{"formula": "LaAu2ZnAl", "sg": "I-4m2", "case": "(100) surface, 4.2 Å film", "xc": "DFT (r2SCAN)", "avg. NN distance rNN [angstrom]": 2.678, "slab thickness between the outermost nuclei [angstrom]": 2.303, "smallest interatomic separation [angstrom]": 2.561}
{"formula": "Co2Ag", "sg": "P-3m1", "case": "(10-10) surface, 4.5 Å film", "xc": "HISS", "calculated band-gap energy [eV]": 0.00}
{"formula": "B11 AuTi", "case": "Na(Ti), 1/16 substitution", "xc": "DFT (PBEsol)", "ΔE_sub [eV]": 2.64}
{"formula": "Tl₂Li₅", "sg": "R3̄m", "xc": "DFT (r2SCAN)", "unit cell dimension a [angstrom]": 4.678, "c-axis lattice parameter [angstrom]": 20.28, "experiment": "a = 4.716, c = 20.399 Å (diffraction)"}